Relaxed structures from a DFT study of Sn on Si's site in ZrSiO4 (I41/amd)

They can include metastable forms and reference structures, such as a clean host or a free molecule. Learned potentials proposed many of the starting structures, and made any amorphous part.

A periodic cell (O168Si41SnZr42, charge -1, atomic moments summing to 0.8 μB), relaxed in r2SCAN with forces of up to 0.11 eV/Å left:
252
Lattice="-13.2452 0 5.988 -6.6226 -13.2452 0 3.3113 3.3113 14.9701" pbc="T T T"
O -4.521 -8.272 0.309
Si -3.302 -4.967 0.746
O -6.61 -10.364 0.995
O -3.304 -6.184 1.82
O -3.3 -3.744 1.815
O -9.915 -12.8 1.86
Sn -6.926 -11.889 2.244
Si -6.615 -4.978 2.241
Zr -3.298 -1.648 2.246
O -1.206 -1.644 2.63
O -7.844 -8.317 2.7
O -5.399 -8.286 2.667
O -5.391 -1.653 2.671
O -12.05 -11.578 3.331
O -7.835 -4.962 3.314
O -5.395 -4.958 3.314
O -5.404 -11.565 3.491
O -8.006 -11.133 3.717
Zr -9.923 -4.972 3.731
Zr -3.307 -4.962 3.734
Si -6.613 -1.65 3.74
Si -6.608 -8.275 3.753
Zr -9.978 -11.566 3.861
O -9.889 -2.884 4.13
O -10.059 -9.467 4.203
O -9.921 -7.043 4.182
O -3.314 -7.047 4.17
O -3.296 -2.87 4.168
O -3.296 -0.434 4.186
O -13.248 -9.503 4.82
O -13.242 -7.072 4.815
O -6.626 -7.024 4.798
O -6.615 -2.869 4.811
O -6.616 -0.431 4.814
O -0.047 -0.416 4.808
O -6.524 -9.418 4.908
Zr -13.267 -11.591 5.247
Zr -13.236 -4.999 5.237
Zr -6.62 -4.954 5.233
Si -9.906 -1.678 5.217
Si -3.307 -1.657 5.25
Zr -6.644 -11.525 5.319
Si -9.958 -8.254 5.263
O -17.71 -11.486 5.568
O -15.322 -11.596 5.681
O -11.194 -11.59 5.718
O -11.145 -4.97 5.66
O -8.708 -4.956 5.664
O -4.527 -4.956 5.66
O -2.086 -4.958 5.659
O -8.75 -11.656 5.835
O -15.334 -8.281 6.308
O -8.724 -8.289 6.32
O -11.165 -8.241 6.348
O -4.512 -8.246 6.337
O -11.12 -1.785 6.276
O -4.532 -1.656 6.316
O -2.1 -1.657 6.335
O -8.695 -1.642 6.297
Zr -13.218 -1.7 6.624
Si -16.572 -11.573 6.726
Zr -13.252 -8.291 6.749
Zr -6.618 -8.251 6.748
Si -9.927 -4.963 6.737
Si -3.307 -4.961 6.729
Zr -6.62 -1.648 6.74
O -19.412 -12.971 6.76
Si -9.999 -11.603 6.822
O -13.227 -3.781 7.144
O -13.259 -10.37 7.176
O -6.643 -10.349 7.208
O -13.246 -6.209 7.168
O -6.624 -6.171 7.156
O -6.622 -3.736 7.162
O -6.63 0.434 7.176
O -0.004 0.433 7.192
O -16.577 -10.364 7.81
O -9.928 -6.183 7.811
O -3.299 -6.179 7.801
O -9.916 -3.751 7.817
O -3.313 -3.745 7.806
O -9.987 0.434 7.776
O -10.002 -10.367 7.869
O -3.409 0.427 7.889
Si -13.274 -11.591 8.249
Zr -16.567 -8.283 8.232
Zr -3.306 -8.275 8.227
Si -13.238 -4.981 8.23
Si -6.621 -4.956 8.231
Zr -9.945 -1.648 8.218
Zr -9.941 -8.274 8.251
Zr -3.319 -1.656 8.254
Si -0.022 1.657 8.254
O -14.473 -8.278 8.665
O -12.031 -8.277 8.677
O -7.85 -8.265 8.668
O -5.401 -8.264 8.665
O -12.015 -1.652 8.653
O -7.85 -1.655 8.658
O -5.41 -1.665 8.666
O -1.224 -1.655 8.661
O -14.493 -11.593 9.312
O -12.058 -11.583 9.332
O -14.458 -4.966 9.302
O -12.021 -4.973 9.306
O -7.836 -4.965 9.307
O -5.399 -4.965 9.297
O -1.245 1.648 9.321
O 1.21 1.659 9.302
Si -13.255 -8.275 9.739
Si -6.625 -8.274 9.733
Zr -9.927 -4.959 9.728
Zr -3.304 -4.961 9.713
Si -6.634 -1.657 9.732
Si 0 -1.657 9.726
Si -13.244 -1.636 9.713
Zr -16.632 -11.584 9.753
Zr -3.343 1.655 9.771
O -3.305 -7.058 10.132
O -16.557 -9.484 10.167
O -9.928 -9.492 10.181
O -9.93 -7.053 10.164
O -9.935 -2.876 10.157
O -3.31 -2.872 10.153
O -9.932 -0.436 10.151
O -3.312 -0.438 10.184
O -13.251 -9.491 10.815
O -6.625 -9.5 10.797
O -13.249 -7.051 10.806
O -6.625 -7.056 10.806
O -13.25 -2.86 10.788
O -6.632 -2.878 10.803
O -6.628 -0.442 10.808
O -0.008 -0.441 10.801
Zr -13.269 -11.591 11.222
Si -16.552 -8.265 11.233
Si -9.925 -8.268 11.242
Si -3.316 -8.282 11.198
Zr -13.24 -4.955 11.22
Zr -6.617 -4.969 11.227
Si -9.936 -1.652 11.223
Si -3.31 -1.664 11.241
Zr -0.012 1.649 11.219
O -11.15 -4.966 11.65
O -4.525 -4.942 11.622
O -2.082 -4.937 11.618
O -17.778 -11.579 11.726
O -15.336 -11.592 11.664
O -8.709 -4.97 11.652
O -2.101 1.65 11.666
O -4.542 1.655 11.669
O -15.327 -8.27 12.3
O -11.146 -8.269 12.309
O -8.705 -8.271 12.314
O -4.538 -8.263 12.26
O -8.718 -1.657 12.299
O -4.532 -1.67 12.306
O -2.088 -1.67 12.307
O -11.157 -1.645 12.295
Zr -13.238 -8.276 12.725
Zr -6.609 -8.284 12.732
Si -9.929 -4.971 12.721
Si -3.302 -4.944 12.691
Zr -6.622 -1.661 12.724
Zr 0.004 -1.657 12.722
Zr -13.253 -1.639 12.715
Si -3.319 1.649 12.738
Si -9.916 1.656 12.746
O -13.239 -10.369 13.148
O -6.624 -10.38 13.128
O -13.235 -6.18 13.142
O -6.618 -3.755 13.144
O -13.238 -3.738 13.137
O -6.62 0.43 13.147
O -0.001 0.432 13.149
O -6.608 -6.192 13.153
O -3.295 -6.181 13.716
O -16.528 -10.367 13.812
O -9.933 -10.372 13.805
O -9.928 -6.189 13.795
O -9.932 -3.751 13.79
O -3.306 -3.744 13.781
O -9.908 0.431 13.813
O -3.311 0.428 13.806
Zr -3.255 -8.291 14.139
Zr -9.921 -8.28 14.229
Si -13.235 -4.957 14.21
Si -6.616 -4.97 14.224
Zr -9.933 -1.666 14.219
Zr -3.307 -1.674 14.235
Si -6.612 1.652 14.214
Si 0.001 1.657 14.213
O -14.457 -8.276 14.641
O -12.018 -8.28 14.643
O -5.385 -8.327 14.649
O -12.026 -1.657 14.642
O -7.839 -1.677 14.641
O -5.402 -1.665 14.642
O -1.211 -1.653 14.646
O -7.827 -8.288 14.661
O -14.457 -4.959 15.277
O -12.017 -4.961 15.284
O -7.84 -4.969 15.29
O -5.401 -4.962 15.295
O -5.393 1.65 15.289
O -7.829 1.652 15.284
O -1.213 1.667 15.293
O 1.225 1.668 15.275
Si -13.239 -8.281 15.713
Si -6.602 -8.281 15.735
Zr -9.924 -4.971 15.716
Zr -3.306 -5.034 15.692
Si -6.62 -1.672 15.714
Zr -9.931 1.635 15.698
Zr -3.303 1.649 15.723
O -16.566 -9.511 16.132
O -9.928 -9.5 16.147
O -9.936 -7.062 16.142
O -9.933 -2.891 16.135
O -3.308 -2.883 16.142
O -9.925 -0.464 16.128
O -3.304 -0.439 16.146
O -13.239 -9.506 16.778
O -13.239 -7.055 16.775
O -6.617 -7.051 16.794
O -13.239 -2.876 16.785
O -6.615 -2.886 16.792
O -6.619 -0.446 16.776
Si -9.939 -8.279 17.217
Zr -13.234 -4.963 17.203
Zr -6.614 -4.982 17.23
Si -9.928 -1.675 17.21
Zr -6.614 1.647 17.198
O -11.146 -4.972 17.635
O -8.716 -4.962 17.632
O -11.166 1.556 17.572
O -8.711 1.591 17.59
O -4.519 1.663 17.634
O -15.324 -8.282 18.234
O -11.164 -8.281 18.283
O -11.15 -1.675 18.28
O -8.707 -1.677 18.28
Si -9.948 1.59 18.637
Zr -13.233 -8.27 18.696
Si -9.929 -4.978 18.71
O -13.216 -6.167 19.107
O -13.237 -3.739 19.131
O -6.637 2.867 19.13
O -10.005 2.842 19.616
O -9.93 0.392 19.737
Si -13.236 -4.963 20.199
O -12.017 -1.661 20.63

A periodic cell (O168Si41SnZr42, charge +3, atomic moments summing to 0.8 μB), relaxed in r2SCAN:
252
Lattice="-13.2452 0 5.988 -6.6226 -13.2452 0 3.3113 3.3113 14.9701" pbc="T T T"
O -4.569 -8.333 0.352
Si -3.306 -4.961 0.745
O -6.963 -10.199 0.892
O -9.983 -12.806 1.824
O -3.335 -6.195 1.814
O -3.291 -3.752 1.826
Sn -5.529 -10.69 2.036
O -7.266 -12.299 2.128
Si -6.608 -4.925 2.25
Zr -3.322 -1.659 2.25
O -7.849 -8.204 2.622
O -5.439 -8.646 2.665
O -1.197 -1.665 2.665
O -5.401 -1.648 2.678
O -7.791 -11.848 3.267
O -12.039 -11.581 3.332
O -7.828 -4.963 3.317
O -5.387 -4.94 3.316
Zr -10.003 -11.601 3.724
Si -6.692 -8.327 3.739
Zr -9.925 -4.967 3.75
Zr -3.307 -4.948 3.753
Si -6.62 -1.648 3.753
O -9.901 -9.508 4.141
O -3.351 -7.087 4.141
O -9.941 -7.067 4.157
O -9.932 -2.854 4.18
O -3.297 -2.87 4.164
O -3.306 -0.437 4.157
O -6.723 -9.58 4.765
O -13.261 -9.524 4.817
O -13.246 -7.089 4.82
O -6.543 -7.099 4.765
O -6.614 -2.872 4.818
O -6.622 -0.425 4.824
O 0.006 -0.446 4.851
Si -9.917 -8.29 5.223
Zr -13.232 -5.003 5.224
Zr -6.614 -4.969 5.225
Si -3.296 -1.651 5.241
Zr -13.237 -11.603 5.262
Zr -6.514 -11.636 5.329
Si -9.937 -1.641 5.257
O -15.463 -11.591 5.623
O -8.676 -11.601 5.574
O -4.523 -4.966 5.649
O -2.088 -4.974 5.646
O -11.137 -11.588 5.658
O -11.151 -4.972 5.668
O -8.708 -4.981 5.654
O -18.089 -11.697 6.211
O -15.362 -8.324 6.33
O -11.139 -8.314 6.293
O -8.69 -8.27 6.286
O -4.529 -8.337 6.298
O -8.71 -1.655 6.322
O -2.071 -1.661 6.305
O -11.151 -1.638 6.347
O -4.52 -1.645 6.304
Si -9.869 -11.592 6.692
Zr -13.216 -8.302 6.717
Zr -6.61 -8.289 6.741
Si -9.925 -4.985 6.731
Si -3.304 -4.966 6.723
Zr -6.608 -1.671 6.74
Si -16.529 -11.72 6.793
Zr -13.24 -1.811 6.781
O -6.621 -6.201 7.128
O -6.624 -3.76 7.14
O -13.262 -10.39 7.153
O -6.572 -10.382 7.176
O -13.241 -6.225 7.153
O -13.232 -3.798 7.167
O -6.634 0.44 7.159
O 0.051 0.429 7.196
O -16.679 -10.418 7.835
O -9.86 -10.374 7.768
O -9.927 -6.208 7.796
O -3.311 -6.187 7.789
O -9.932 -3.764 7.805
O -3.302 -3.74 7.789
O -3.244 0.441 7.772
O -9.773 0.393 7.909
Si -13.193 -11.597 8.243
Zr -9.908 -8.292 8.217
Zr -3.29 -8.271 8.235
Zr -16.461 -8.214 8.249
Si -13.24 -5.028 8.243
Si -6.625 -4.983 8.209
Zr -3.29 -1.641 8.222
Zr -9.894 -1.705 8.263
Si 0.063 1.654 8.268
O -12.009 -8.31 8.638
O -7.817 -8.289 8.639
O -12.031 -1.578 8.639
O -5.386 -1.636 8.646
O -14.44 -8.297 8.654
O -5.379 -8.277 8.658
O -7.819 -1.676 8.661
O -1.196 -1.657 8.664
O -14.393 -11.564 9.339
O -11.959 -11.593 9.285
O -14.469 -5.004 9.293
O -12.018 -4.996 9.299
O -7.843 -4.977 9.285
O -5.405 -4.98 9.272
O -1.165 1.656 9.32
O 1.277 1.663 9.345
O -18.443 -11.682 9.6
Zr -9.87 -11.586 9.705
Si -13.209 -8.298 9.73
Si -6.605 -8.281 9.723
Zr -9.928 -4.998 9.727
Zr -3.313 -4.933 9.682
Si 0.019 -1.65 9.743
Si -13.229 -1.644 9.746
Si -6.596 -1.649 9.731
Zr -16.375 -11.681 9.943
O -9.914 -9.505 10.135
O -9.93 -7.075 10.138
O -3.304 -2.844 10.134
O -3.286 -0.412 10.136
O -16.49 -9.523 10.152
O -3.258 -7.024 10.155
O -9.943 -2.907 10.161
O -9.88 -0.489 10.215
O -13.22 -9.512 10.805
O -6.61 -9.494 10.806
O -13.232 -7.07 10.786
O -6.627 -7.059 10.791
O -13.213 -2.885 10.784
O -6.602 -2.869 10.795
O -6.608 -0.426 10.803
O 0.033 -0.434 10.821
Si -16.549 -8.303 11.224
Si -9.937 -8.29 11.211
Si -3.267 -8.24 11.216
Zr -13.232 -4.977 11.223
Zr -6.633 -4.96 11.194
Si -3.296 -1.627 11.212
Si -9.916 -1.717 11.269
Zr -6.519 1.651 11.259
Zr 0.038 1.654 11.254
O -11.151 -4.978 11.646
O -8.717 -4.979 11.641
O -4.543 -4.89 11.584
O -2.084 -4.879 11.594
O -4.475 1.674 11.649
O -15.244 -11.619 11.75
O -2.045 1.67 11.652
O 2.122 1.737 11.732
O -17.681 -11.615 11.802
O -15.331 -8.267 12.293
O -11.151 -8.288 12.286
O -8.72 -8.28 12.288
O -4.525 -8.235 12.259
O -11.138 -1.676 12.331
O -8.695 -1.696 12.329
O -4.514 -1.613 12.29
O -2.078 -1.625 12.29
Si -3.317 -4.864 12.626
Zr -13.234 -8.282 12.714
Zr -6.668 -8.283 12.695
Si -9.934 -4.971 12.72
Zr -13.228 -1.679 12.748
Zr -6.607 -1.656 12.728
Zr 0.009 -1.661 12.735
Si -3.26 1.689 12.722
Si -9.835 1.641 12.845
O -13.235 -6.193 13.134
O -6.617 -6.193 13.135
O -13.237 -3.757 13.135
O -6.663 -3.746 13.119
O -13.208 -10.373 13.17
O -6.624 -10.367 13.16
O -6.57 0.434 13.174
O 0.04 0.431 13.17
O -3.316 -6.102 13.656
O -3.329 -3.672 13.737
O -9.9 -10.348 13.801
O -9.937 -6.19 13.792
O -9.93 -3.757 13.801
O -3.28 0.472 13.796
O -16.465 -10.366 13.875
O -9.846 0.419 13.892
Zr -3.448 -8.141 14.087
Zr -9.933 -8.265 14.211
Si -13.24 -4.975 14.208
Si -6.681 -4.96 14.186
Zr -3.297 -1.573 14.201
Si -6.591 1.654 14.247
Si 0.021 1.658 14.233
Zr -9.911 -1.668 14.257
O -5.425 -8.355 14.606
O -14.448 -8.273 14.632
O -12.009 -8.273 14.634
O -7.846 -8.251 14.642
O -1.211 -1.643 14.643
O -12.004 -1.663 14.665
O -7.818 -1.654 14.661
O -5.374 -1.667 14.659
O -5.453 -4.891 15.244
O -14.459 -4.966 15.275
O -12.029 -4.965 15.291
O -7.866 -4.986 15.292
O -1.198 1.648 15.307
O -7.802 1.651 15.341
O -5.373 1.661 15.317
O 1.24 1.672 15.319
Zr -3.426 -4.805 15.559
Si -13.229 -8.276 15.691
Si -6.627 -8.286 15.71
Zr -9.95 -4.967 15.714
Si -6.6 -1.651 15.728
Zr -3.297 1.684 15.726
Zr -9.89 1.665 15.799
O -9.922 -9.488 16.148
O -9.934 -7.05 16.146
O -3.308 -0.404 16.144
O -16.505 -9.471 16.167
O -9.922 -2.879 16.16
O -3.251 -2.842 16.156
O -9.919 -0.424 16.204
O -13.221 -9.487 16.783
O -13.231 -7.059 16.774
O -6.566 -7.069 16.785
O -13.23 -2.871 16.808
O -6.617 -2.871 16.801
O -6.602 -0.435 16.809
Si -9.928 -8.268 17.206
Zr -6.649 -4.954 17.204
Zr -13.25 -4.947 17.198
Si -9.924 -1.664 17.237
Zr -6.608 1.646 17.235
O -8.722 -4.989 17.645
O -11.172 -4.986 17.651
O -8.696 1.732 17.725
O -4.533 1.683 17.662
O -15.326 -8.256 18.346
O -11.141 -8.275 18.289
O -11.14 -1.679 18.316
O -8.706 -1.671 18.312
Zr -13.184 -8.278 18.607
Si -9.946 -4.992 18.71
Si -9.915 1.734 18.808
O -13.321 -6.238 19.16
O -13.262 -3.777 19.16
O -6.658 2.926 19.185
O -9.917 0.457 19.825
O -9.936 2.927 19.96
Si -13.281 -5.005 20.222
O -12.008 -1.673 20.651

A periodic cell (O64Si15SnZr16, charge -1, atomic moments summing to 0.8 μB), relaxed in r2SCAN with forces of up to 0.52 eV/Å left:
96
Lattice="6.6226 -6.6226 5.988 6.6226 6.6226 5.988 -6.6226 -6.6226 5.988" pbc="T T T"
O -1.222 -1.614 2.706
O 1.222 -1.604 2.711
O 1.362 1.308 3.633
Si -0.002 -1.656 3.773
Zr 3.327 1.632 3.83
O 3.31 -2.883 4.187
O 3.383 -0.458 4.196
O 0.005 -2.913 4.809
O -0.019 -0.52 4.934
Zr -0.001 -4.99 5.248
Si 3.317 -1.67 5.258
O -4.512 -4.996 5.643
O 4.511 -4.984 5.644
O -2.087 -4.951 5.704
O 2.086 -4.964 5.699
O 4.552 1.667 5.709
O 2.105 1.678 5.814
O 2.1 -1.677 6.333
O 4.53 -1.634 6.322
Zr 6.62 -1.556 6.633
O 6.623 -3.548 6.696
Si -3.329 -4.98 6.756
Si 3.327 -4.979 6.754
Zr -0.004 -1.696 6.757
Si 3.354 1.663 6.809
Zr 6.623 5.079 6.75
O 6.622 -6.142 7.031
O 0 -6.183 7.145
O 0.006 -3.762 7.162
O 6.615 0.5 7.169
O 6.626 2.934 7.206
O -3.299 -6.201 7.816
O 3.307 -6.199 7.814
O -3.424 -3.768 7.836
O 3.397 -3.765 7.834
O 3.366 0.429 7.857
O 3.377 2.884 7.871
Zr -3.319 -8.267 8.247
Si 0.001 -4.978 8.237
Zr 3.324 -1.668 8.249
Zr 3.32 -8.265 8.253
Sn 6.652 -4.609 8.347
Si 6.622 1.705 8.256
O -1.228 -8.179 8.594
O 1.228 -8.181 8.6
O 5.402 -1.665 8.646
O 7.842 -1.649 8.646
O -1.228 -1.698 8.662
O 1.225 -1.69 8.661
O -1.216 -4.954 9.303
O 1.217 -4.962 9.304
O 5.408 1.657 9.336
O 7.836 1.651 9.335
Si -0.003 -8.193 9.648
O 5.272 -5.256 9.598
Si -0.001 -1.671 9.723
Si 6.623 -1.709 9.717
Zr 3.303 -4.99 9.813
Zr 9.921 1.649 9.762
Zr 3.321 1.652 9.767
O 3.303 -9.505 10.178
O 3.261 -7.077 10.183
O 3.302 -2.884 10.172
O 9.932 -2.884 10.172
O 3.32 -0.448 10.172
O 9.932 -0.449 10.173
O -0.012 -9.468 10.582
O -0.004 -7.003 10.765
O 0.003 -2.865 10.816
O 6.628 -2.912 10.821
O 6.618 -0.473 10.79
O -0.003 -0.436 10.754
Zr -0.002 -11.566 11.155
Si 3.303 -8.29 11.246
Zr 0.001 -4.907 11.241
Si 3.304 -1.666 11.241
Si 9.94 -1.667 11.242
Zr 6.62 -5.053 11.338
O 2.07 -4.96 11.695
O 4.516 -4.952 11.796
O 4.515 -8.314 12.327
O 2.085 -8.245 12.304
O 2.087 -1.651 12.312
O 4.525 -1.684 12.299
O 8.72 -1.678 12.302
O 11.157 -1.658 12.313
Zr 6.621 -1.66 12.698
Si 3.269 -4.962 12.794
O 6.622 -6.214 13.202
O 6.619 -3.738 13.189
O 3.259 -6.194 13.845
O 3.247 -3.74 13.854
Zr 3.295 -8.288 14.235
Si 6.621 -4.966 14.238
O 5.381 -4.986 15.275
O 7.862 -4.98 15.275

A periodic cell (O64Si15SnZr16, charge -1, atomic moments summing to 0.8 μB), relaxed in r2SCAN:
96
Lattice="6.6226 -6.6226 5.988 6.6226 6.6226 5.988 -6.6226 -6.6226 5.988" pbc="T T T"
O -1.213 -1.614 2.664
O 1.228 -1.612 2.703
O 1.379 1.208 3.698
Si -0.01 -1.649 3.75
Zr 3.357 1.632 3.84
O 3.322 -2.892 4.189
O 3.405 -0.464 4.156
O -0.009 -2.903 4.79
O -0.102 -0.505 4.9
Zr -0.016 -4.976 5.236
Si 3.307 -1.655 5.237
O 4.454 -5.081 5.574
O -2.114 -4.953 5.679
O 2.057 -4.969 5.683
O -4.559 -4.911 5.676
O 4.565 1.661 5.7
O 2.12 1.714 5.82
O 2.072 -1.646 6.289
O 4.5 -1.545 6.315
Zr 6.596 -1.602 6.63
Si 3.311 -4.975 6.723
Zr -0.018 -1.685 6.733
Zr 6.625 5.048 6.715
Si -3.338 -4.967 6.751
O 6.148 -3.581 6.759
Si 3.37 1.677 6.807
O 6.617 -6.179 6.989
O -0.01 -6.184 7.141
O -0.01 -3.758 7.151
O 6.613 0.473 7.155
O 6.63 2.913 7.179
O -3.315 -6.204 7.793
O 3.338 -6.176 7.812
O 3.353 -3.735 7.769
O -3.348 -3.768 7.852
O 3.352 0.449 7.863
O 3.397 2.901 7.862
Zr -3.311 -8.272 8.236
Zr 3.331 -8.253 8.231
Si 0.022 -4.974 8.229
Sn 6.916 -4.644 8.232
Zr 3.315 -1.652 8.225
Si 6.609 1.685 8.232
O -1.211 -8.236 8.602
O 1.241 -8.179 8.595
O -1.233 -1.693 8.646
O 1.218 -1.684 8.632
O 7.819 -1.673 8.611
O 5.383 -1.661 8.665
O -1.19 -4.968 9.306
O 1.249 -4.953 9.284
O 7.825 1.65 9.311
O 5.399 1.654 9.32
O 5.396 -4.982 9.476
Si 0.02 -8.211 9.654
Zr 3.379 -4.962 9.749
Si -0.002 -1.67 9.701
Si 6.619 -1.675 9.709
Zr 9.898 1.641 9.729
Zr 3.305 1.669 9.758
O 3.295 -2.868 10.144
O 9.896 -0.462 10.127
O 3.31 -9.482 10.151
O 3.31 -7.05 10.172
O 9.922 -2.889 10.166
O 3.289 -0.428 10.175
O 0.073 -9.46 10.64
O -0.006 -0.431 10.723
O -0.001 -7.016 10.761
O 0.006 -2.868 10.794
O 6.675 -2.898 10.784
O 6.625 -0.453 10.783
Zr -0.065 -11.567 11.151
Si 3.302 -8.277 11.229
Zr 0.031 -4.926 11.226
Si 3.303 -1.66 11.226
Si 9.932 -1.661 11.221
Zr 6.639 -5.027 11.298
O 2.092 -4.956 11.657
O 4.529 -4.963 11.729
O 2.075 -8.287 12.286
O 4.502 -8.313 12.321
O 2.093 -1.665 12.304
O 4.535 -1.679 12.277
O 8.725 -1.652 12.296
O 11.157 -1.649 12.28
Zr 6.631 -1.655 12.691
Si 3.29 -4.963 12.75
O 6.617 -6.203 13.181
O 6.627 -3.731 13.165
O 3.27 -6.196 13.804
O 3.272 -3.744 13.82
Zr 3.293 -8.292 14.219
Si 6.625 -4.958 14.218
O 5.381 -4.96 15.257
O 7.853 -4.963 15.27

A periodic cell (O64Si15SnZr16, charge +4, net moment 2 μB), relaxed in HSE06 with forces of up to 0.27 eV/Å left:
96
Lattice="6.6226 -6.6226 5.988 6.6226 6.6226 5.988 -6.6226 -6.6226 5.988" pbc="T T T"
O 1.171 -1.591 2.622
O -1.23 -1.68 2.66
Si -0.013 -1.643 3.747
Zr 3.434 1.551 3.883
O 3.271 -2.912 4.134
O 3.262 -0.491 4.179
O 0.004 -2.868 4.807
O -0.026 -0.412 4.813
Zr 0.028 -4.957 5.223
Si 3.224 -1.714 5.226
O -2.176 -5.002 5.585
O 2.081 -4.953 5.649
O 4.51 -5.046 5.638
O 2.179 1.623 5.735
O 4.608 1.598 5.704
O -4.781 -5.004 6.179
O 2.047 -1.711 6.337
O 4.451 -1.659 6.278
Zr 6.454 -1.534 6.565
Si 3.289 -4.992 6.725
Zr -0.004 -1.649 6.744
Si -3.235 -5.107 6.759
Si 3.397 1.626 6.781
Zr 6.613 4.798 6.761
O 6.315 -3.643 6.94
O -0.031 -6.154 7.113
O -0.052 -3.727 7.143
O 6.703 0.426 7.14
O 6.648 2.826 7.141
O 3.258 -6.201 7.817
O -3.293 -3.785 7.81
O 3.347 -3.795 7.829
O 3.369 0.415 7.842
O 3.395 2.85 7.828
O -3.162 -6.233 7.88
Sn 7.92 -3.831 7.933
O 5.85 -5.904 8.045
Zr -3.312 -8.324 8.207
Zr 3.276 -8.301 8.225
Si -0.03 -4.949 8.197
Si 6.671 1.615 8.23
Zr 3.277 -1.683 8.251
O -1.232 -8.246 8.58
O 1.205 -8.212 8.587
O 5.387 -1.588 8.609
O 7.828 -1.917 8.673
O -1.174 -1.557 8.706
O 1.219 -1.599 8.703
O 5.47 -5.288 8.98
O -1.196 -4.93 9.319
O 1.187 -4.949 9.286
O 5.455 1.629 9.295
O 7.875 1.641 9.296
O 7.964 -4.989 9.454
Si -0.018 -8.208 9.631
Zr 3.154 -4.992 9.716
Si 6.539 -1.689 9.728
Zr 3.394 1.634 9.653
Zr 9.927 1.651 9.699
Si 0.036 -1.561 9.809
O 3.3 -2.883 10.127
O 9.996 -2.891 10.132
O 9.913 -0.451 10.129
O 3.259 -9.551 10.169
O 3.26 -7.099 10.169
O 3.252 -0.422 10.181
O -0.032 -9.427 10.682
O -0.036 -7.009 10.736
O 6.507 -2.957 10.734
O 0.01 -2.843 10.819
O 6.667 -0.47 10.772
O 0.004 -0.388 10.971
Zr -0.11 -11.458 11.107
Si 3.267 -8.332 11.245
Zr 0.043 -4.935 11.2
Si 3.289 -1.67 11.219
Si 9.941 -1.683 11.217
Zr 6.761 -4.979 11.326
O 4.574 -4.987 11.515
O 2.122 -4.963 11.623
O 2.05 -8.419 12.348
O 4.507 -8.284 12.318
O 2.084 -1.674 12.318
O 4.523 -1.667 12.267
O 8.714 -1.714 12.274
O 11.154 -1.64 12.31
Si 3.397 -4.961 12.651
Zr 6.61 -1.638 12.685
O 6.702 -3.745 13.143
O 6.688 -6.169 13.163
O 3.353 -6.176 13.746
O 3.371 -3.77 13.751
Zr 3.461 -8.164 14.248
Si 6.69 -4.948 14.23
O 5.428 -4.95 15.26
O 7.87 -4.949 15.363

A periodic cell (O64Si15SnZr16, charge +3, net moment 1 μB), relaxed in HSE06:
96
Lattice="6.6226 -6.6226 5.988 6.6226 6.6226 5.988 -6.6226 -6.6226 5.988" pbc="T T T"
O -1.22 -1.673 2.65
O 1.18 -1.582 2.625
Si -0.011 -1.645 3.742
Zr 3.462 1.56 3.907
O 3.282 -2.913 4.136
O 3.286 -0.494 4.175
O 0.003 -2.885 4.79
O -0.014 -0.456 4.848
Zr 0.031 -4.959 5.225
Si 3.244 -1.713 5.228
O 4.501 -5.056 5.596
O -2.222 -4.982 5.601
O 2.088 -4.961 5.653
O 4.63 1.604 5.712
O 2.187 1.618 5.766
O -4.85 -5.073 6.198
O 2.06 -1.717 6.335
O 4.471 -1.638 6.274
Zr 6.498 -1.526 6.554
Si 3.314 -4.995 6.721
Zr -0.004 -1.652 6.741
Si -3.292 -5.098 6.771
Si 3.41 1.629 6.788
Zr 6.607 4.833 6.763
O 6.292 -3.588 6.855
O -0.029 -6.157 7.1
O -0.036 -3.736 7.13
O 6.715 0.44 7.146
O 6.656 2.849 7.143
O 3.273 -6.202 7.806
O -3.437 -3.797 7.817
O 3.37 -3.785 7.805
O 3.418 2.858 7.834
O -3.169 -6.229 7.884
O 3.389 0.416 7.85
Sn 7.728 -4.05 7.992
O 5.956 -5.653 8.144
Zr -3.308 -8.321 8.209
Zr 3.294 -8.282 8.218
Si 0.004 -4.954 8.192
Zr 3.284 -1.688 8.242
Si 6.668 1.636 8.229
O -1.226 -8.237 8.568
O 1.215 -8.193 8.568
O 7.796 -2.028 8.64
O 5.385 -1.58 8.608
O -1.199 -1.579 8.692
O 1.209 -1.6 8.695
O 5.447 -5.223 9.255
O 1.224 -4.954 9.269
O -1.174 -4.915 9.304
O 5.454 1.634 9.3
O 7.869 1.653 9.301
Si -0.006 -8.193 9.613
O 8.027 -5.026 9.575
Zr 3.393 1.637 9.648
Zr 3.25 -5.003 9.702
Si 6.547 -1.704 9.713
Zr 9.919 1.639 9.694
Si 0.013 -1.566 9.792
O 3.308 -2.878 10.122
O 10.018 -2.9 10.137
O 9.878 -0.471 10.109
O 3.239 -9.552 10.17
O 3.288 -7.105 10.153
O 3.245 -0.417 10.181
O -0.007 -9.421 10.645
O -0.03 -6.996 10.721
O 6.686 -0.472 10.747
O 6.51 -2.943 10.752
O 0.009 -2.835 10.818
O -0.014 -0.386 10.947
Zr -0.128 -11.451 11.076
Si 3.271 -8.324 11.235
Zr 0.076 -4.921 11.185
Si 3.287 -1.668 11.215
Si 9.943 -1.685 11.209
Zr 6.73 -5.003 11.284
O 2.131 -4.97 11.614
O 4.572 -4.992 11.568
O 2.051 -8.334 12.32
O 4.499 -8.324 12.322
O 2.081 -1.669 12.315
O 4.519 -1.665 12.264
O 8.72 -1.721 12.268
O 11.156 -1.631 12.3
Si 3.376 -4.976 12.67
Zr 6.616 -1.652 12.668
O 6.698 -3.742 13.134
O 6.678 -6.178 13.157
O 3.328 -6.194 13.759
O 3.345 -3.776 13.761
Zr 3.405 -8.217 14.229
Si 6.69 -4.949 14.208
O 5.423 -4.948 15.235
O 7.869 -4.954 15.345
